wurtzite-stannite copper cadmium germanium sulfide, +1.6% strain along [001], no Poisson relaxation | HSE06 | calculated lowest direct band-gap energy E_dir 1.719 eV | strain energy 1.774 meV atom⁻¹ | uniaxial stress (+ tensile, − compressive) 2.109 GPa [experimental value: unstrained Cu2CdGeS4 (orthorhombic wurtzite-like, Pmn21): band gap 2.05 eV (quoted from earlier experiment)]
Pb3Cd2S3Te2 [R3m], +3% strain along [1-100], no Poisson relaxation | WC | calculated band gap 0.68 eV